DFT results

crystal	symmetry	system	theory	remark	result	experimental value
CdCl2-type nickel(II) chloride	-	Ni_i migration, ion charge: 2, path: the easiest	r2SCAN+U+rVV10 on a learned potential's paths	-	migration energy barrier 1.39 eV	-
trigonal AlYSi2	P-3m1, trigonal	(10-11)-oriented surface, outermost layer Si, subsurface Al	DFT-r2SCAN	-	change in distance of the outermost Si atoms from the slab midplane on relaxation -0.19 angstrom	-
NbS	P-6m2	-	DFT-r2SCAN	-	volume per atom 15.6 Å3/atom	volume 15.55 Å³/atom (diffraction)
monoclinic zirconium dioxide	-	Sc-C pair (Sc_Zr–C_O)	DFT-HSE06	C_O–Sc_Zr(+3) has rearranged away from the named sites	association energy for Fermi energy at mid-gap (> 0 is attractive) 1.63 eV	-
monoclinic InCa4Ge4	C2/c, monoclinic	(100)-oriented surface, outermost layer In, subsurface Ca	DFT-r2SCAN	-	work function φ 4.00 eV	-
monoclinic PuSbI6	C2, monoclinic	-	r2SCAN+rVV10	-	saturation magnetization 0.17 T	-
tetragonal CuHfGe2	P4/nmm, tetragonal	-	DFT-r2SCAN	-	calculated band gap 0.00 eV	band gap 0 eV (a metal, no gap)
monoclinic bismuth dioxide	C2/c, monoclinic	O vacancy, site (0.09, 0.08, 0.98), multiplicity 8, Wyckoff letter f	r2SCAN with HSE06 band edges	further charges may be stable	zero-phonon line (ZPL) for hole capture at q = 0 1.36 eV; Franck-Condon shift dFC for capture of a hole by a center of charge 0 0.57 eV; mean phonon energy of the q → q + 1 hole-capture transition with q = 0 41 meV; lower bound on the electron–phonon coupling strength (Huang–Rhys S) for hole capture at defect charge 0 14.0; classical activation barrier to radiationless hole capture at a centre of charge 0 0.27 eV; Eem (radiative h⁺ capture, initial charge 0) 0.78 eV	-
monoclinic Ga2S3	Cc	S vacancy, site 4a at 0.2 0.09 0.63	DFT-HSE06	further charges may be stable	(2+/0) CTL above the VBM 0.63 eV; (2+/0) CTL below the CBM 2.32 eV; (0/2−) CTL above the VBM 2.51 eV; (0/2−) CTL below the CBM 0.43 eV	-
Ba2P2O7	Pnma	(001) surface, ending in Ba over 2 O, from the bulk band edges	DFT-HSE06	-	VBM depth below vacuum 6.52 eV	-
MnIn2Se2S2	R3m	-	r2SCAN+rVV10	-	volume per atom 24.8 Å3/atom	-
CsCl-type FeTi	-	(100)-oriented surface, outermost layer Ti, subsurface Fe and, on the other side, outermost layer Fe, subsurface Ti	DFT-r2SCAN	-	surface energy γ̄ (mean of top and bottom surfaces) 3.45 J/m^2; azimuthally averaged mean surface stress (tensile > 0) 2.2 N/m	-